Computed values

r2SCAN meta-GGA run on SnRh2Ca6 [Immm, no. 71] finished: average volume per atom = 27.9 Å3/atom
r2SCAN meta-GGA run on La2Cu4Al3Sn [P-4m2] finished: average volume per atom = 19.4 Å3/atom
r2SCAN meta-GGA run on Ni2Si [Pnma] finished: average volume per atom = 10.7 Å3/atom [experiment: volume = 10.92 Å³/atom (diffraction)]
r2SCAN meta-GGA run on IrK2S2 [Immm, no. 71] finished: average volume per atom = 24.1 Å3/atom